Calculated properties

Al4RuCo3 (space group #229)
functional: MS-B86bl
calculated band gap: 0.0 eV

Cu2WTi3 (space group #123)
functional: HSE06
calculated band gap: 0.0 eV

TeO3 (space group Ama2)
functional: MN12-SX
calculated band gap: 3.0 eV
observed: TeO3 (VF3-type rhombohedral (phase I, beta-TeO3), R-3c): band gap 3.25 eV (powder)

MnK2GeF6 (space group #148), +1% biaxial strain parallel to (0001)
functional: PBEsol+DMFT
calculated band gap: 5.2 eV